crystal, symmetry, system, functional, remark, highest zone-center phonon [cm-1], measured
ZnCdGeO4, "Imma, #74", -, r2SCAN, without LO-TO splitting, 646, -
In2AuTi, "P4/mmm, #123", -1.2% strain applied along the [001] axis, r2SCAN, without LO-TO splitting, 228, -
SnCa6O8, "Fm-3m, #225", -, r2SCAN, without LO-TO splitting, 541, -
Au2ZnSiS4, Pmn21, "-3.6% biaxial strain in the (001) plane, other dimensions held", PBEsol, without LO-TO splitting, 548, -
montroydite (HgO), -, -, vdW-DF-cx, doubtful: it relaxed to a cell whose proportions differ from the given one's by over 8%; without LO-TO splitting, 460, -
In2NiPd, "Fm-3m, #225", -, PET-OMAD-S (machine-learned potential), without LO-TO splitting, 160, -
CuSc4Mg3, "P4/mmm, #123", -, HSE06, without LO-TO splitting, 265, -
Mg5BaP4, "P-3m1, #164", +2.25% axial strain along [1-100] at fixed cross-section, r2SCAN, without LO-TO splitting, 354, -
Cd2RbCsP2, "P4mm, #99", -, PET-MAD-S 1.6+D3(BJ) (machine-learned potential), without LO-TO splitting, 248, -
IrFeLaSi2, "I-4m2, #119", -, PBEsol, without LO-TO splitting, 418, -
Ga3BP4, P-4m2, +0.75% biaxial strain in the (001) plane, MACE-MPA-0+D3(BJ) (machine-learned potential), without LO-TO splitting, 511, -
Mg2Pt2La, "P4/mmm, #123", -, MACE-MPA-0 (machine-learned potential), without LO-TO splitting, 319, -
PdCu3, I4/mmm, -, EAM (force field), without LO-TO splitting, 252, -
GaAl4NPAs3, "Cm, #8", -, r2SCAN, without LO-TO splitting, 692, -
WSi2C3, "Imm2, #44", +1.5% axial strain along [001] at fixed cross-section, PBEsol, without LO-TO splitting, 738, -
Ga4Ta4Sc3Hf, "I4mm, #107", -4.5% axial strain along [100] at fixed cross-section, r2SCAN, without LO-TO splitting, 283, -
CdSrO2, "P3121, #152", same cell size and shape as SrZnO2, r2SCAN, without LO-TO splitting, 679, -
Zn5HgS6, "P3m1, #156", -, PET-MAD-S 1.6+D3(BJ) (machine-learned potential), without LO-TO splitting, 348, -
CaF2, Fm-3m, -1.5% uniaxial strain along [110], r2SCAN, without LO-TO splitting, 335, "unstrained CaF2 (fluorite, Fm-3m): highest zone-centre phonon = 323 cm⁻¹ (single crystal, 300 K, Raman spectroscopy)"
Mg2FeH6, Fm-3m, at 5 GPa, PBEsol, without LO-TO splitting, 1962, Mg2FeH6 (Fm-3m) at ambient pressure: highest zone-centre phonon = 1873 cm⁻¹ (Raman and inelastic neutron scattering)
zinc-blende GaSb, -, +1.6% (111) biaxial strain, PBEsol, without LO-TO splitting, 217, "GaSb (F-43m): highest zone-centre phonon = 226 cm⁻¹ (by Raman scattering, on a bulk sample)"
SnGe5, "P3m1, #156", -, SevenNet-l3i5 (machine-learned potential), without LO-TO splitting, 226, -
BaCsCl3, "P4/mbm, #127", same cell size and shape as CsSrCl3, r2SCAN, without LO-TO splitting, 278, -
Ga2Au2CaSr, "P-3m1, #164", -0.75% strain applied along the [1-100] axis, SevenNet-0 (machine-learned potential), without LO-TO splitting, 177, -
Al4GaN5, "Immm, #71", under 9 GPa pressure, r2SCAN, without LO-TO splitting, 830, -
BaCa2MgO, P4/mmm, -, PBEsol, without LO-TO splitting, 234, -
MgBa4S5, "R-3m, #166", -, HSE06, without LO-TO splitting, 292, -
In2YCsBr6, "R3, #146", -, HISS, without LO-TO splitting, 183, -
HfS2, "R-3m, #166", -, vdW-DF-cx, without LO-TO splitting, 329, "HfS2 (1T, P-3m1): highest zone-centre phonon = 340.2 cm⁻¹ (300 K, Raman scattering)"
MoCl6, "P-31m, #162", under 2 GPa pressure, rVV10, without LO-TO splitting, 377, -
HgCd3STe3, "P3m1, #156", -0.5% strain applied along the [11-20] axis, Stillinger-Weber (force field), without LO-TO splitting, 336, -
CdCaPH, "R-3m, #166", -, HSE06, without LO-TO splitting, 1188, -